Calculated properties

crystal & symmetry & system & lab value & theory & remark & calculated minimum vertical band gap [eV] \\
\hline
Fe$_2$P$_2$N$_3$Br$_3$ & P1 & - & - & TPSSh & doubtful & 1.399 \\
SiO$_2$ & I4$_1$/amd & relaxed from anatase & SiO2 (P42/mnm): optical gap = 8.75 eV (single crystal, 290 K, optical absorption threshold) & optB86b-vdW & - & 7.138 \\
BeMg3Se2Te2 & Pmm2 & - & - & r²SCAN0 & - & 3.846 \\
alpha-GeTe & - & under +3% shear between [1$\bar{1}$00] and [11$\bar{2}$0] & - & HSE12 & - & 1.114 \\